At the HSE06 level, Ba2Ti3O8 (space group C2/m) shows a computed least direct gap of 4.37 eV.
According to r2SCAN, TiScY₂Ge₂ (space group Cm, #8) has a volume of 22 Å³ per atom.
At the r2SCAN level, Sn₂IrY₃ (space group Pnma, #62) shows a largest atomic moment of 0.03 μB, a magnetisation of 0.02 T and a size of the spin polarisation at Fermi level of 18 %.
According to the study of a defect (r²SCAN, against HSE06's band edges, with one trapped carrier's self-interaction removed), interstitial Na in SrYScO4 (space group Pnma) has a defect's formation energy in mid-gap, under the growth that favours it of 2.10 eV and an interstitial's formation energy in mid-gap, from its element of 2.10 eV.
According to r²SCAN+rVV10, WTe2 (space group Pmn21) has a density of 9.20 g/cm³, an energy above competing phases of -70 meV/atom, a cohesive energy of 4.55 eV/atom and a states at Fermi level of 0.13 per eV per atom. In experiments on it, the density is 9.4 g/cm³.
According to HSE06, clinoenstatite (MgSiO3) (space group P21/c) has a volume of 10 Å³ per atom. Measurements on it find a volume of 10.39 Å³/atom (diffraction).
According to r2SCAN, InTaRh₂ (space group I4/mmm, #139) has a magnetic moment of 0.0 μB per atom.
At the r2SCAN level, ordered Mg₂.₈₁₂₅Cd₀.₁₈₇₅N₂ (space group R3, #146) shows an electron mass in the lightest direction of 0.21 mₑ, an electron mass in the heaviest direction of 0.22 mₑ, an electrons' distance to the next band at their edge of 1.29 eV, an electrons' least distance to the next band, among the states near their edge of 1.22 eV, a distance from the electrons' edge to the other spin's of 0.00 eV and a hole mass in the lightest direction of 6.45 mₑ.
At the r2SCAN level, Sc4Os3In (space group Cmmm) shows a formation energy of -0.5 eV per atom.
According to r2SCAN, LiGaS2 (space group Pna21) has a depth of the self-trapped hole's level of 0.89 eV and a hole self-trapping energy of 0.03 eV.
According to r2SCAN, NbTi₂O₃ (space group P4/mmm, #123) has a bulk modulus of 236 GPa.
At the r²SCAN+rVV10 level, Al₂Be₃ZnAg₂Te₈ (space group P-4, #81) shows a volume of 27 Å³ per atom.
At the r2SCAN level, CoUC₂ (space group P4/nmm, #129) shows a bulk modulus of 231 GPa.
According to r2SCAN, the point defect Heᵢ in Sn₃Mg₅SrN₈ (space group P1, #1) (remark: in a cell of 17 atoms) has a binding energy of one added He atom of -0.06 eV and a volume that one added He atom takes up of 1.7 Å³.
According to r2SCAN, Sn₂InCuIr₂Ta₂Hf(101) surface (space group Imm2, #44) (remark: may be polar) has a surface energy of 1.9 J/m².
At the HSE06+D3 level, diindium pentatelluride (space group Cc, #9) shows a computed least direct gap of 1.55 eV, a computed band gap with spin-orbit coupling of 1.29 eV, a density of 6.30 g/cm³ and an energy above competing phases of 0 meV/atom.
At the r2SCAN level, the (103) surface of Ce3Pd2O8 (space group I4/mmm) shows an adsorption energy of H2O on a metal or metalloid ion of -0.75 eV, an adsorption energy of NH3 on a metal or metalloid ion of -0.85 eV and an adsorption energy of H2O on a metal or metalloid ion less that of NH3 of 0.11 eV.
At the HSE06 level, calcium peroxide (space group I4/mcm, #140) shows a computed band gap of 4.8 eV.
According to PBEsol, Sn₃Ta₃Ti₉C₈As₃ (space group Pm, #6) has a bulk modulus of 141 GPa.
At the r²SCAN+rVV10, against HSE06's band edges level, Si on P's site in RbPSeS2 (space group Immm) shows a defect's deepest level, from the nearer band edge of 1.01 eV and a dopant acceptor level above the valence-band top of 1.01 eV.
At the r2SCAN level, Ag14Sb12O37 (space group P1) shows a formation energy of -1.1 eV per atom.
At the r2SCAN level, MoPt2-type Pt₂V(051) surface shows a work function of 4.9 eV.
At the r²SCAN+U level, V₃Sc₂O₆ (space group Pnma, #62) shows a computed band gap of 1.5 eV.
At the r2SCAN level, Pd₃NiSr₄B₄N₄ (space group P-42m, #111) (temperature: 900, phases: crystal) shows a volume of the crystal at 900 K, by ab initio dynamics of 15.03 Å³ per atom.